1. InAl3Bi4 (space group P3m1): SevenNet-l3i5 (machine-learned potential) E_f 0.07 eV per atom
2. InAl₄P₅ (space group Imm2, no. 44), under +6.75% shear between [100] and [001]: r²SCAN lowest Γ-point phonon frequency excluding acoustic modes (imaginary reported as negative) 77.15 1/cm, average high-frequency dielectric constant 7.803, directionally averaged long-wavelength refractive index 2.793
3. CdGa₄P₄Se (space group R3m, no. 160): TASK hole conductivity effective mass (directional harmonic mean) 0.280 m₀
4. thallium bismuth ditelluride (space group R3m, no. 160): vdW-DF3-opt2 computed minimum direct band gap 0.561 eV
5. MnNiP4 (space group P2/m): PBEsol cell volume per atom 12.8 A^3/atom
6. MgCu2SiS4 (space group I-42m): HSE06 computed minimum direct band gap 2.979 eV; vs experimental value: MgCu2SiS4 (Pmn21): band gap 3.2 eV (powder, UV/Vis/NIR diffuse reflectance)
7. cesium hexachlorozirconate (space group P3̄m1, no. 164): MS1 (remark: doubtful) hole conductivity effective mass (directional harmonic mean) 3.541 m₀
8. AlB₄P₃As₂ (space group R3m, no. 160), under 3 GPa pressure: GFN1-xTB (tight binding) lowest Γ-point phonon frequency excluding acoustic modes (imaginary reported as negative) 39.97 1/cm
9. ZrSn₂S₂Se₄ (space group P3m1, no. 156): HSE06+D3(BJ) conduction-band effective mass 0.50 m₀
10. CaAl2As2 (space group R-3m): HSE06 computed band gap E_g 0.76 eV
11. Ga3AlN3P (space group P3m1): r²SCAN electronic DOS in a window of about ±0.2 eV centered on the Fermi energy 0.051 states/eV per atom
12. InGa3Sb2As2 (space group R3m): PBEsol E_f -0.17 eV per atom
13. BeGeAs₂ (space group I4̄2d, no. 122): r2SCAN+D3(BJ) computed band gap E_g 0.92 eV
14. LaCuTe₂ (space group Pmma, no. 51): r²SCAN (remark: without LO-TO splitting) highest optical phonon frequency at Γ 257 1/cm
15. CsK2Rb2F5 (space group C2/m): PBEsol computed minimum direct band gap 5.777 eV
16. La₂YRu₃Si₆ (space group C2/m, no. 12): PET-OMat-S (machine-learned potential) cell volume per atom 18.9 A^3/atom